First-principles data

| Formula | Symmetry | System | Theory | Remark | Result | measured |
|---|---|---|---|---|---|---|
| SiSe2 | I-42d | - | QSGW | - | computed direct gap E_g,dir 4.083 eV | - |
| CsAgOsO4 | I-4 | - | DFT (PBEsol) | without LO-TO splitting | top zone-centre optical mode 853 cm-1 | - |
| lutetium arsenate | I4_1/amd | at 6 GPa | DFT (PBEsol) | without LO-TO splitting | top zone-centre optical mode 902 cm-1 | LuAsO4 (I41/amd) at ambient pressure: highest zone-centre phonon = 905 cm⁻¹ (polarised Raman) |
| Ti4NbCo5 | P4/mmm | at 4.5 GPa | DFT (PBEsol) | - | net magnetization 0.2 Bohr magnetons per atom | - |
| YPdAl2 | Cmcm | - | hybrid DFT (HSE06) | doubtful: it includes the strain energy of another functional's geometry | E_form -0.9 eV/atom | - |
| Ca3La3Al2GaSi3 | C2 | - | PET-OMat-S (machine-learned potential) | - | K_0 51 GPa | - |
| ordered Ta0.5Nb0.5OBr2I | Cm | -0.8% uniaxial strain along [001] | HSEsol | - | computed direct gap E_g,dir 1.792 eV | - |
| Na2Ag2Cl3Br | P4/mmm | - | vdW-DF-cx | - | K_0 39 GPa | - |
| NaAlSe2 | R-3m | - | PET-OMat-S (machine-learned potential) | - | lowest optical-branch frequency at the BZ center (negative for an imaginary mode) 106.1 cm-1; lattice thermal conductivity at room temperature, averaged over x, y and z 2.792 W/(m·K); phonon thermal conductivity κ_ph in the plane normal to c at room temperature 3.388 W/(m·K); c-axis phonon thermal conductivity κ_ph at room temperature 1.599 W/(m·K); isotropic average of the lattice thermal conductivity tensor at room temperature in the absence of isotopic disorder 2.822 W/(m·K) | - |
| LaTaSi | P4/nmm | - | PET-OMAD-S (machine-learned potential) | - | lowest optical-branch frequency at the BZ center (negative for an imaginary mode) 81.30 cm-1 | - |
| YCo2Ge2 | I4/mmm | +3% biaxial strain in the (001) plane, other dimensions held | MACE-MPA-0 (machine-learned potential) | without LO-TO splitting | top zone-centre optical mode 252 cm-1 | - |
| ordered Sn0.5Si0.125Ge0.375 | Cm | - | DFT (PBEsol) | - | cell volume per atom 28 Å^3/atom | - |
| Ta2IrCo3 | R-3m | - | hybrid DFT (HSE06) | - | net magnetization 1.1 Bohr magnetons per atom | - |
| silver indium selenide | P3m1 | - | DFT (PBEsol) | - | K_0 51 GPa | AgInSe2 (chalcopyrite, I-42d): bulk modulus = 42 GPa |
| orthorhombic SiS2 | Ibam | -3% uniaxial strain along [100] | r²SCAN+D3(BJ) | - | lowest optical-branch frequency at the BZ center (negative for an imaginary mode) 88.67 cm-1 | - |
| LaYGaAl | F-43m | - | r²SCAN+D3(BJ) | - | cell volume per atom 25 Å^3/atom | - |
| RuCo2NiSi8 | P4/mmm | - | PET-OMat-S (machine-learned potential) | without LO-TO splitting | top zone-centre optical mode 398 cm-1 | - |
| BAlAs2 | Pmm2 | -1.5% biaxial strain in the (001) plane | PET-OMat-S+D3(BJ) (machine-learned potential) | - | cell volume per atom 18 Å^3/atom | - |
| CaLa | P-3m1 | - | WC | doubtful: it includes the strain energy of another functional's geometry | E_form 0.1 eV/atom | - |
| PtBiTe | Pmn2_1 | +0.8% uniaxial strain along [001] | DFT-LDA | - | computed bandgap energy 0.0 eV | unstrained PtBiTe (pyrite type): band gap = 0 eV (a metal, no gap) |
| β-yttrium disilicate | C2/m | +0.75% biaxial strain in the (100) plane | DFT (PBEsol) | - | static relative permittivity 9 | - |
| NaMnSb | P4/nmm | - | hybrid DFT (HSE06) | not the ground state | maximum local spin moment 4.706 μB | ordered moment = 4.08 μB (powder, for Mn, 24 K, neutron diffraction) |
| BaPtSn3 | I4mm | - | hybrid DFT (HSE06) | - | cell volume per atom 27 Å^3/atom | - |
| LaLuV2O8 | I-4m2 | - | DFT (r2SCAN) | - | computed bandgap energy 3.3 eV | - |